Calculations on the (20-1) surface of InSb2S4Cl (C2/m) (ending in half a plane of S over Sb2Cl) with r2SCAN+rVV10 yield a γ<sub>surf</sub> of 0.36 J m⁻². Calculations on C3H4CuN3S (P21/c) with r2SCAN+rVV10 yield a mean atomic volume of 9.8 A^3/atom. As measured, it has a volume of 10.38 Å³/atom (296 K, diffraction). With r2SCAN with HSE06 band edges, we obtain for a Mg-for-Sc substitution in double perovskite Sr<sub>2</sub>ScTaO<sub>6</sub> (P2<sub>1</sub>/c, No. 14) (at the chemical potential limit most favorable to the defect) (remark: further charges may be stable) a defect formation energy ΔH<sub>D</sub>,q (q = +1, E<sub>F</sub> = E<sub>V</sub>) of 0.70 eV, a defect formation energy ΔH<sub>D</sub>,q (q = 0, E<sub>F</sub> = E<sub>V</sub>) of 1.10 eV and a defect formation energy ΔH<sub>D</sub>,q (q = -1, E<sub>F</sub> = E<sub>V</sub>) of 1.95 eV. With r²SCAN, we obtain for the (011) surface of BaCuScSe3 (Cmcm) (ending in Cu over 2 Se, from the bulk band edges) a VBM depth below vacuum of 4.99 eV. Calculations on a La vacancy defect in LaYTe<sub>3</sub> (Cmcm, No. 63) (at the chemical potential limit most favorable to the defect) with r2SCAN+rVV10 with HSE06 band edges (remark: further charges may be stable) yield an energy of defect formation with the Fermi level at the gap centre of 1.95 eV. Calculations on Cd on the Mg site in MgCd<sub>4</sub>S<sub>5</sub> (R3m, No. 160) with DD-RSH-CAM yield an E(2+/0) - E<sub>VBM</sub> of 0.26 eV and an E<sub>CBM</sub> - E(2+/0) of 2.80 eV. With r2SCAN with HSE06 band edges, we obtain for a Se vacancy defect in CuAl<sub>3</sub>P<sub>2</sub>Se<sub>2</sub> (P-4m2, No. 115) (at the chemical potential limit most favorable to the defect) an energy of defect formation with the Fermi level at the gap centre of 2.38 eV. Calculations on As on Se's site in Ba2P2Se6 (P21/c) (site 4e at 0.33 0.52 0.26) with HSE06 yield an E(2+/1+) - E<sub>VBM</sub> of 0.05 eV, an E<sub>CBM</sub> - E(2+/1+) of 3.08 eV, an E(1+/0) - E<sub>VBM</sub> of 0.81 eV, an E<sub>CBM</sub> - E(1+/0) of 2.32 eV, an E(0/1-) - E<sub>VBM</sub> of 1.43 eV and an E<sub>CBM</sub> - E(0/1-) of 1.70 eV. Calculations on a N-for-S substitution in Mg<sub>2</sub>CdS<sub>3</sub> (Fdd2, No. 43) (Wyck. 16b, frac. coords. 0.0 0.25 0.37) with r2SCAN with HSE06 band edges yield an unpaired electron number in the q = +3 state of 2, an unpaired electron number in the q = +2 state of 1, an unpaired electron number in the q = +1 state of 0.00, an unpaired electron number in the q = 0 state of 1 and an unpaired electron number in the q = -1 state of 0.00. With r2SCAN+rVV10, we obtain for FrHCl<sub>6</sub> (C2/m, No. 12) an exfoliation energy of 11.9 meV Å⁻², an exfoliation energy of 42 meV atom⁻¹ and a single-layer ionization energy (IE) of 7.57 eV. With r2SCAN with HSE06 band edges, we obtain for a Ba vacancy defect in Ba<sub>3</sub>CaSi<sub>2</sub> (Ibam, No. 72) (4a position with (x, y, z) = (0, 0, 0.25)) (remark: further charges may be stable) an unpaired electron number in the q = -1 state of 1 and an unpaired electron number in the q = -2 state of 0.00. Calculations on the CaCuIn<sub>2</sub>(001) surface (Cmcm, No. 63) (In-terminated, with In beneath) with r²SCAN yield a workfunction of 4.09 eV. With HSE06, we obtain for a N-for-As substitution next to a Si-for-As substitution in gallium arsenide (GaAs) a total magnetization for charge state q = -1 of 0 Bohr magnetons. With r2SCAN+rVV10, we obtain for a random alloy of Ge<sub>0.875</sub>Ag<sub>0.125</sub>S (Pnma, No. 62) an average Ge–S nearest-neighbor distance of 2.40 Å and an average Ag–S nearest-neighbor distance of 2.64 Å. Calculations on a substitutional B atom next to an interstitial H atom in silicon (Si) with HSE06 (remark: shallow levels aren't counted) yield a sole stable charge state q of 0 e. Calculations on a Zn vacancy defect in silver zinc phosphate (AgZnPO<sub>4</sub>) (P2<sub>1</sub>, No. 4) (2a position with (x, y, z) = (0.48, 0.69, 0.17)) with HSE06 (remark: further charges may be stable) yield an E(1-/2-) - E<sub>VBM</sub> of 1.62 eV and an E<sub>CBM</sub> - E(1-/2-) of 2.27 eV.